trigonal CoPd2Si6 [P-3m1]
functional: SevenNet-l3i5 (machine-learned potential)
remark: doubtful: it relaxed to a cell whose proportions differ from the given one's by over 8%
elastic stiffness coefficient c44: 18.33 GPa
isotropic Poisson ratio (VRH): 0.436
longitudinal wave velocity of the polycrystalline aggregate: 5.288 km/s
transverse sound velocity v_t of the polycrystalline aggregate: 1.781 km/s
elastic Debye temperature θ_D: 245.2 K

wurtzite GaN [P63mc], at 1.5 GPa
functional: rVV10
average volume per atom: 12 Å3/atom
measured: GaN (P63mc) at ambient pressure: volume = 11.52 Å³/atom (diffraction)

TiFe2Pd [P4mm]
functional: EAM (force field)
remark: doubtful: it relaxed to a cell whose proportions differ from the given one's by over 8%; without LO-TO splitting
highest phonon wavenumber at q = 0 (without LO–TO splitting): 266 cm-1

monoclinic BeVCrO4 [P21/c]
functional: r2SCAN
net magnetization: 0.0 μ_B/atom

B1 CdSe
functional: PBEsol
theoretical density: 7.101 g/cm3
mean nearest-neighbor separation: 2.818 Å
a-axis lattice constant: 5.636 Å
minimum pair distance r_min around Cd sites: 2.818 Å
measured: CdSe (hexagonal, P63mc): density = 5.655 g/cm³ (single crystal, 298 K)

rhombohedral Li2Mn3VO8 [R-3m]
functional: r2SCAN
net magnetization: 0.8 μ_B/atom

hexagonal ZrCrN2 [P-6m2]
functional: PBEsol
average volume per atom: 10 Å3/atom

orthorhombic SiO2 [Pccn], +1.6% biaxial strain parallel to (100)
functional: HSE06@PBE
calculated direct gap E_g,dir: 7.376 eV
measured: unstrained SiO2 (P42/mnm): optical gap = 8.75 eV (single crystal, 290 K, optical absorption threshold)

monoclinic Ga6AlP2As5 [Cm]
functional: PBE
conduction-band effective mass: 0.05 m0

hexagonal Y5GaN6 [P-6m2]
functional: PBEsol
ΔH_f: -1.4 eV/atom

monoclinic Ge2SbPO [Cm], under biaxial strain of -2.25% in the (100) plane, other dimensions fixed
functional: PBEsol
calculated band gap: 0.0 eV

trigonal Ge7Sn [P3m1]
functional: GFN1-xTB (tight binding)
average volume per atom: 25 Å3/atom